DFT results

1. GeSi$_{3}$O$_{8}$ in Cmmm: PBE0@PBE calculated min. direct gap 6.695 eV
2. 2H-WSe2 in P63/mmc, -2% biaxial strain in the (0001) plane: PBE0 calculated min. direct gap 3.075 eV; vs measured: unstrained WSe2 (P63/mmc): smallest direct gap 1.62 eV (300 K, piezoreflectance)
3. GaAl2As3 in Imm2: PBEsol calculated min. direct gap 1.361 eV
4. Sr$_{2}$BaCl$_{6}$ in P$\bar{6}$, (0001)-plane biaxial strain: -4.5%, cell clamped out of plane: HSE06@PBE calculated min. direct gap 6.037 eV